Computed values

Compound	Space group	Case	measured	Functional	Remark	Result
Rb2SiF6	Fm-3m	+1% uniaxial strain along [111]	-	HSE06@PBE	-	theoretical minimum direct band gap 9.550 eV
ZrNbF6	Fm-3m	-	-	DFT-PBE	-	N(E) within ~0.2 eV of EF 1.089 states/eV per atom
TiSnS4	#82	-1.5% uniaxial strain parallel to [001]	-	DFT (LDA)	-	elastic strain energy 0.395 meV per atom; applied uniaxial stress (σ > 0 for tension) -0.346 GPa
CuAl3	P4/mmm	-	-	DFT (r2SCAN)	-	density ρ 4.112 g/cc; average distance from each atom to its closest neighbor 2.640 Å; a-axis length 2.769 Å; lattice parameter c 7.609 Å; mean Cu-site bond distance (CN = 12) 2.654 Å
VSn2S6	#164	+1.5% uniaxial strain parallel to [0001]	-	DFT (LDA)	-	net magnetic moment μ 0.11 μB per atom
rock-salt lanthanum monoselenide	#225	-	volume 27.65 Å³/atom (diffraction)	DFT-PBEsol	-	cell volume per atom 27.3 Å^3/atom
rock-salt magnesia	-	-	-	LDA (VWN)	doubtful: it includes the strain energy of another functional's geometry	relative energy vs. the R-3m polymorph -62.22 meV per atom
TiNbCo6	#123	-	-	DFT-PBEsol	-	N(E) within ~0.2 eV of EF 1.127 states/eV per atom
In2AlAsSb2	#156	at 6 GPa	-	DFT (LDA)	-	cell volume per atom 27.0 Å^3/atom
ordered Ge0.25Si0.75	#5	-1.5% isotropic strain within the (001) plane	-	DFT-PBE	-	elastic strain energy 5.042 meV per atom; half-trace of the in-plane stress tensor (compression negative) -2.392 GPa
4H-SiC	P63mc	-	band gap 3.23 eV (4H, approximate)	GW (G₀W₀@PBE)	-	theoretical band-gap energy 3.07 eV
SrLaFe2O6	#155	-	-	DFT-PBEsol	-	N(E) within ~0.2 eV of EF 0.348 states/eV per atom; spin polarization around the Fermi energy -51.50 %; largest atomic spin magnetic moment 2.689 μB
ordered MoSe1.25S0.75	#8	+0.5% uniaxial strain parallel to [010]	-	DFT (LDA)	-	theoretical band-gap energy 0.80 eV
TaVO5	Pnma	-2.4% biaxial strain in the (001) plane	unstrained TaVO5 (Pnma): volume 16.19 Å³/atom (diffraction)	DFT (r2SCAN)	-	cell volume per atom 16.2 Å^3/atom
PF4I	P4/nmm	-	-	DFT-PBE	-	cell volume per atom 22.4 Å^3/atom
MoReS3Se	#6	+1% isotropic strain within the (001) plane	-	PBE+D3(BJ)	-	N(E) within ~0.4 eV of EF 0.429 states/eV per atom; elastic strain energy 1.909 meV per atom; half-trace of the in-plane stress tensor (compression negative) 1.669 GPa